First-principles data

With DFT (PBEsol), we obtain for NiMoF6 [R-3, rhombohedral] a volume of 12.7 Å³ per atom. With MACE-MPA-0 (machine-learned potential), we obtain for Mn4NiC2As [P-6m2, hexagonal] a volume of 10.7 Å³ per atom. With PET-OMat-S (machine-learned potential), we obtain for Ti5VAlC3 [R3m, rhombohedral] (under uniaxial strain of -1% in the [0001] direction) a volume of 12.9 Å³ per atom. With BEEF-vdW, we obtain for Mn2Pd4InSn [R-3m] (spins ferromagnetic) a volume of 17.0 Å³ per atom. With HSE06 hybrid DFT, we obtain for chalcopyrite CuGaS2 [I-42d, tetragonal] (under uniaxial strain of -0.75% in the [100] direction) a volume of 18.9 Å³ per atom. In experiments on unstrained CuGaS2 (I-42d), the volume is 18.72 Å³/atom (diffraction). With r2SCAN meta-GGA, we obtain for Zr2FeN [P63/mmc] (remark: doubtful) a volume of 15.2 Å³ per atom. Calculations on Ni2RuAl4 [R3m, rhombohedral] with HSE06 hybrid DFT yield a volume of 13.5 Å³ per atom. Calculations on BaScSnF [P4/nmm, tetragonal] with DFT-LDA yield a volume of 25.6 Å³ per atom. Calculations on PtGe6S2Se5 [C2/m, monoclinic] with DFT (PBEsol) yield a volume of 20.7 Å³ per atom. With HSE12s, we obtain for VCrB4 [Pmma, orthorhombic] (remark: doubtful) a volume of 7.8 Å³ per atom. Calculations on HfTi3O8 [Cm, monoclinic] (biaxial ε∥ = +1%, (100) plane) with PET-OMat-S+D3(BJ) (machine-learned potential) yield a volume of 12.2 Å³ per atom. With HSE06 hybrid DFT, we obtain for Ba5AgZn4 [P4/mmm] a volume of 35.3 Å³ per atom.